Computed values

compound  space group  case  functional  mean atomic volume [Å3/atom]  expt.
beta-Sn  -  -  MACE-MPA-0 (machine-learned potential)  28.4  volume 27.05 Å³/atom (diffraction)
RbBrF6  R-3m  (10-10) biaxial strain, ε = +1.5%  PET-OMat-S (machine-learned potential)  18.2  -
Sc2GaN3  P-3m1  (0001) biaxial strain, ε = -1%  r²SCAN  10.6  -
EuLiSF  P4/nmm  -  r²SCAN  17.1  -
SrCaAg2Ga2  P-3m1  -  WC  23.2  -
Ge4Sn2S4TeSe  Cm  -  SOGGA  21.7  -
Ti3Sn  Pm-3m  -0.5% uniaxial strain parallel to [111]  GGA-PBEsol  17.3  -
YOs2P2  I4/mmm  -  PET-OMat-S (machine-learned potential)  16.0  -
Nb2WB6  R-3m  -  GGA-PBEsol  8.9  -
CaCdF4  P4/mmm  m/n superlattice, m = 1, n = 1  PET-MAD-S 1.6 (machine-learned potential)  13.2  -
MgCdZn2S4  I-42m  +1.5% uniaxial strain along [110]  rMS-RPBEl  22.5  -
MgCd2ZnSO3  Pm  -0.8% uniaxial strain parallel to [010]  r2SCAN+rVV10  15.5  -